DFT (r2SCAN) predicts that a (101)-oriented surface of Ca3 N1 Pd1 (Pnma) has a surface energy of 0.74 J/m².
DFT (r2SCAN) gives the (001) surface of SrMg3Ga2 (C2/m) a work function of 2.74 eV.
hybrid DFT (HSE06) predicts that half-Heusler yttrium palladium bismuthide has a calculated least direct gap of 0.32 eV. As measured, YPdBi (F-43m) has a band gap of 0.1 eV (4.6 K, scanning tunnelling spectroscopy).
r2SCAN+U predicts that In1 Ni15 O32 Si8 (Cm) (remark: the magnetic order is undecided) has a net magnetic moment of 0.00 μB per atom.
the study of a defect (r2SCAN, against HSE06's band edges) gives the Cu interstitial in Br1 Ce1 N1 (P4/nmm) a defect's formation energy in mid-gap, under the growth that favours it of 0.67 eV and an interstitial's formation energy in mid-gap, from its element of 0.67 eV.
hybrid DFT (HSE06) gives tribarium tungstate (Fm-3m) a formation energy of -2.63 eV per atom.
DFT (r2SCAN) gives the (10-12) surface of LiNiBi2 (P-3m1) (no spin) a work function of 4.00 eV.
DFT (r2SCAN) gives trechmannite AgAsS₂ a density-of-states mass of the electrons of 5.93 mₑ, a density-of-states mass of the holes of 7.73 mₑ, an electrons' least distance to the next band, among the states near their edge of 0.29 eV, an electron mass in the lightest direction of 0.93 mₑ, an electron mass in the heaviest direction of 2.66 mₑ and a distance from the electrons' edge to the other spin's of 0.00 eV.
DFT (r2SCAN) gives a (11-3)-oriented surface of double perovskite Sr₂GdRuO₆ a surface energy of 1.20 J/m².
DFT (r2SCAN) predicts that Co1 Se3 Y4 (Pm-3m) has a largest atomic moment of 1.52 μB, a magnetisation of 0.00 T, a size of the spin polarisation at Fermi level of 0.00 % and a lead of parallel spins over the best other order of -145 meV per magnetic atom.
the study of a defect in HSE06 (with r2SCAN+rVV10's lattice and size correction) gives Bi on Ge's site in Ge4SeS3 (P-1) a defect's donor level by HSE06, below the conduction-band bottom of 0.40 eV, a defect's acceptor level by HSE06, above the valence-band top of 1.24 eV and a defect's deepest level by HSE06, from the nearer band edge of 0.40 eV.
r2SCAN+rVV10 gives Ge1 Te4 Y4 (C2/m) a density of 5.55 g/cm³, an energy above competing phases of -7 meV/atom and a cohesive energy of 5.06 eV/atom.
r2SCAN+rVV10 predicts that Ge2 Se6 Si1 (I-42d) has a calculated band gap of 1.96 eV.
DFT (r2SCAN) predicts that Fe1 Tc1 Ti2 (Fm-3m) has a shear modulus of 79 GPa and a Young's modulus of 206 GPa.
G₀W₀@r2SCAN (with r2SCAN's spin-orbit coupling added) gives orthorhombic indium orthovanadate a calculated least direct gap by G0W0 with spin-orbit coupling of 5.36 eV and a calculated excess of the least direct gap over the band gap by G0W0 with spin-orbit coupling of 0.00 eV.
r2SCAN+U gives iron titanium trioxide (Cc) a mass that the first step gives off as O2 of 10.5 %.